DFT results

In5Li5Ni3O15Zn2 in C2
functional: DFT-r2SCAN
calculated energy gap: 2.0 eV

Ca2O9Sr6Y in P-3m1, (0001) facet
functional: r2SCAN+rVV10
surface formation energy: 0.8 J/m2

AlAu3CuGa3Te8 in P2
functional: r2SCAN+rVV10
LTC in the direction of easiest heat flow at room temperature from the phonon Boltzmann equation at the r2SCAN level: 0.92 W/m·K

wurtzstannite CdCu2GeS4
functional: DFT-r2SCAN
calculated energy gap: 0.8 eV
measured: band gap 2.05 eV (orthorhombic wurtzite-like, quoted from earlier experiment)

Hf2N in P-3m1
functional: DFT-r2SCAN
net magnetic moment μ: 0.0 Bohr magnetons per atom

Ga8Mg2Ni9 in I4/m
functional: the RPA on formation and cohesion (on r2SCAN's orbitals)
formation energy in the random phase approximation: -0.36 eV atom⁻¹
cohesive energy E_coh from ACFDT-RPA: 3.67 eV atom⁻¹

hafnon (HfO4Si)
functional: DFT-HSE06
remark: with a line 91% as strong at 339 cm⁻¹
HSE06 Raman shift of the most intense line above 50 cm⁻¹: 1030 cm⁻¹

Pb6Te8Zr in Fm-3m
functional: derived from perturbation theory for the dielectric response (r2SCAN)
greatest of the three principal refractive indices: 4.27
average Pb BEC: 5.33 e

B4KPd6 in P6/mmm
functional: a learned potential, on a structure that the potential relaxed and DFT didn't
V_MLIP (MLIP-relaxed geometry, not DFT-relaxed): 14.78 Å^3/atom
energy of formation ΔE_f from a machine-learned interatomic potential at the geometry optimized with that potential rather than DFT: -0.039 eV atom⁻¹
energy relative to competing phases from a machine-learning potential, on a geometry optimized with the potential but not with DFT: 191 meV atom⁻¹

CsGeH3 in P21/m
functional: DD-r2SCANH with spin-orbit coupling
calculated energy gap: 4.1 eV

AgZr3 in Fm-3m
functional: r2SCAN+rVV10
calculated energy gap: 0.0 eV

suredaite (PbS3Sn), carriers: electrons
functional: DFT-HSE06
minimum vertical separation between the two lowest conduction bands near the CBM (HSE06): 0.00 eV
minimum vertical separation between the two lowest conduction bands near the CBM (HSE06, up to 5 eV): 0.00 eV
limited electron m*_DOS (HSE06): 1.03 m_0